Calculated properties

## rhombohedral Hg$_{7}$S$_{4}$Se$_{3}$ (#160)
LDA results
volume: 26.2 Å³/atom

## tetragonal Co$_{2}$LuGe$_{2}$ (#139), -1.5% uniaxial deformation along [001]
MACE-MPA-0 (machine-learned potential) results
remark: without LO-TO splitting
highest zone-center phonon frequency: 274 cm-1

## monoclinic TlKSrO$_{2}$ (#12)
r²SCAN+D3(BJ) results
bulk modulus: 40 GPa

## orthorhombic magnesium germanium diphosphide (#33)
PBEsol results
lowest optical phonon at the zone centre (negative if imaginary): 72.08 cm⁻¹
mean electronic relative permittivity: 9.575
long-wavelength refractive index (mean over directions): 3.094

## orthorhombic AuRbS (#63)
LDA results
volume: 27.1 Å³/atom
lab value: volume 29.63 Å³/atom (diffraction)

## SrMg2BiSb (Cmcm)
HSE06 results
volume: 30.1 Å³/atom

## triclinic In$_{2}$Si$_{4}$O$_{11}$ (#2)
LDA results
computed smallest direct gap: 2.226 eV

## orthorhombic AuPtY$_{2}$ (#38), lattice parameters set to Y$_{2}$PtCu values
LDA results
density of states within about 0.2 eV of the Fermi level: 0.601 states/eV per atom
mean Fermi velocity: 4.554 10⁵ m/s

## tetragonal Sn$_{4}$HgSeTe$_{4}$ (#107), lattice parameters set to PbSn$_{4}$SeTe$_{4}$ values
PBEsol results
computed band gap: 0.00 eV

## cubic HgCs$_{2}$Te (#225)
rMS-RPBEl results
formation energy: -0.79 eV/atom

## PdTe (P42/mmc)
rev-vdW-DF2 results
volume: 28.2 Å³/atom
lab value: PdTe (P63/mmc): volume 21.17 Å³/atom (diffraction)

## orthorhombic Ge$_{2}$Sn$_{4}$SiC (#38), +1.6% uniaxial deformation along [100]
r2SCAN results
longest distance from Ge to its first shell of neighbours: 2.069 Å
mean transverse strain: -0.389 %